Formula  Space group  System  Method  Result  experiment
C36 NbCo2  P63/mmc  at 10 GPa  DFT (r2SCAN)  a-axis length 4.662 angstrom; cell length c 15.21 angstrom; density ρ 9.781 g/cm^3; avg. NN distance rNN 2.456 angstrom; minimum first-shell coordination distance d_min of Co 2.309 angstrom; largest Co–ligand distance in the first coordination shell 2.352 angstrom  NbCo2 (C36, P63/mmc) at ambient pressure: a = 4.74, c = 15.46 Å
In3PAsSb  Cm  -1.2% biaxial strain in the (001) plane  DFT (PBE)  a-axis length 14.48 angstrom; unit-cell parameter b 4.376 angstrom; cell length c 12.62 angstrom; density ρ 5.240 g/cm^3; avg. NN distance rNN 2.648 angstrom; minimum first-shell coordination distance d_min of P 2.576 angstrom  -
AgCu2Sn intermetallic  Fm-3m  -  DFT (PBE)  a-axis length 6.384 angstrom; density ρ 9.030 g/cm^3; avg. NN distance rNN 2.764 angstrom; minimum first-shell coordination distance d_min of Sn 2.764 angstrom; largest Sn–ligand distance in the first coordination shell 2.764 angstrom  -
WO3  Cmcm  -  DFT (PBE)  a-axis length 5.520 angstrom; unit-cell parameter b 5.554 angstrom; cell length c 7.492 angstrom; density ρ 6.703 g/cm^3; avg. NN distance rNN 1.811 angstrom; largest O–ligand distance in the first coordination shell 1.905 angstrom  WO3 (P21/c): density = 7.16 g/cm³ (crystalline, approximate)
NiSbTe4  P2/m  +0.8% biaxial strain in the (010) plane  PBE+D3(BJ)  a-axis length 5.300 angstrom; unit-cell parameter b 3.971 angstrom; cell length c 7.466 angstrom; density ρ 7.309 g/cm^3; avg. NN distance rNN 2.699 angstrom; minimum first-shell coordination distance d_min of Sb 3.016 angstrom  -
zirconium oxide Zr3O  P6322  -  DFT (PBE)  a-axis length 5.652 angstrom; cell length c 5.216 angstrom; density ρ 6.667 g/cm^3; avg. NN distance rNN 2.277 angstrom  Zr3O (P6322): a = 5.617, c = 5.185 Å (powder, doped, neutron diffraction)
Nb2CN  Imm2  -1.5% biaxial strain in the (010) plane  DFT (PBE)  a-axis length 2.961 angstrom; unit-cell parameter b 5.761 angstrom; cell length c 5.132 angstrom; density ρ 8.035 g/cm^3; avg. NN distance rNN 2.220 angstrom; minimum first-shell coordination distance d_min of C 2.226 angstrom  -
tin platinum selenide SnPtSe4  P2/c  -  rev-vdW-DF2  a-axis length 5.784 angstrom; unit-cell parameter b 7.641 angstrom; cell length c 6.554 angstrom; density ρ 7.255 g/cm^3; avg. NN distance rNN 2.570 angstrom; β (conventional cell) 95.75 °  -